Simulation summary

Crystal  Space group  Case  Theory  Remark  ω_max(Γ) [cm^-1]  experiment
WNb3  P4/mmm  -  MACE-MPA-0 (machine-learned potential)  without LO-TO splitting  226  -
Ge3Si  P-4m2  -  PET-OMAD-S (machine-learned potential)  without LO-TO splitting  385  -
NbO  Pm-3m  -  LDA  without LO-TO splitting  530  -
AlAs  -  (110) plane strained biaxially by +1.5%  GFN1-xTB (tight binding)  without LO-TO splitting  329  unstrained AlAs (zinc blende, F-43m): highest zone-centre phonon = 363 cm⁻¹ (Raman)
rock-salt BaS  Fm-3m  -  PBE+D3(BJ)  without LO-TO splitting  152  highest zone-centre phonon = 150 cm⁻¹ (infrared reflection TO mode)
BiBaLi  P6_3/mmc  -  PBEsol  without LO-TO splitting  319  -
ZrCO4  I41/amd  -  PBEsol  without LO-TO splitting  980  -
Y2ScInN4  P4mm  -  PET-OMAD-S (machine-learned potential)  without LO-TO splitting  614  -
SnCdF6  R-3  -  PBEsol  without LO-TO splitting  584  -
MoWGe2Si2  P4mm  -  MACE-MPA-0 (machine-learned potential)  without LO-TO splitting  316  -
Zn2STe  P3m1  at 0.5 GPa  PBEsol  without LO-TO splitting  301  -
InP  -  uniaxial [111] strain of +2%, laterally clamped  PBEsol  without LO-TO splitting  290  unstrained InP (zinc blende, F-43m): highest zone-centre phonon = 302 cm⁻¹ (confocal micro-Raman)
CoAuAl2  Fm-3m  -  EAM (force field)  without LO-TO splitting  224  -
L12 Pt3Sc  -  uniaxial [001] strain of +4.5%, laterally clamped  PET-MAD-S 1.6 (machine-learned potential)  without LO-TO splitting  190  -
L12 Ga3Sc  -  -  PET-OMAD-S (machine-learned potential)  without LO-TO splitting  246  -
NaCl-type ScSb  -  -  PET-OMAD-S (machine-learned potential)  without LO-TO splitting  214  -
cubic TaKO3  -  -  PBEsol  without LO-TO splitting  533  highest zone-centre phonon = 838 cm⁻¹ (cubic perovskite, 295 K, infrared reflectance)
Al2CaSi2  P-3m1  -  PBEsol  without LO-TO splitting  380  -
SnGaBaH  P3m1  -  PET-OMAD-S (machine-learned potential)  without LO-TO splitting  1151  -
ZnTe  -  under 2 GPa  PET-OMAD-S (machine-learned potential)  without LO-TO splitting  196  ZnTe (F-43m) at ambient pressure: highest zone-centre phonon = 176.8 cm⁻¹ (inelastic neutron scattering at room temperature)
B1 ScAs  -  under 10 GPa  PBEsol  without LO-TO splitting  294  -
w-BN  P6_3mc  under 4 GPa  PET-OMAD-S (machine-learned potential)  without LO-TO splitting  1142  BN (hexagonal, P63/mmc) at ambient pressure: highest zone-centre phonon = 1370 cm⁻¹ (Lorentz oscillator parameters from literature infrared data)
NiRu  R-3m  -  r2SCAN  without LO-TO splitting  237  -
wurtzite ZnS  -  (0001) plane strained biaxially by +0.75%  PET-OMat-S (machine-learned potential)  without LO-TO splitting  322  unstrained ZnS (F-43m): highest zone-centre phonon = 276.9 cm⁻¹ (inelastic neutron scattering at room temperature)
SnGaCaH  P3m1  -  PET-OMAD-S (machine-learned potential)  without LO-TO splitting  1248  -
monoclinic HfO2  P2_1/c  -  PBEsol  without LO-TO splitting  768  highest zone-centre phonon = 773 cm⁻¹ (Raman scattering)
Mo2AsN  P-6m2  -  PBEsol  without LO-TO splitting  454  -
NaTl-type CdLi  Fd-3m  -  PBEsol  without LO-TO splitting  335  -
rutile-type OsO2  -  -  PBEsol  without LO-TO splitting  742  highest zone-centre phonon = 727 cm⁻¹ (rutile, B2g, highest of Raman-active modes only, Raman scattering)
NbWGeSi3  P4mm  -  r2SCAN  without LO-TO splitting  415  -
RuTl2  Fddd  -  PBEsol  without LO-TO splitting  203  -
Mg3NF3  Pm-3m  -  PET-OMAD-S (machine-learned potential)  without LO-TO splitting  590  -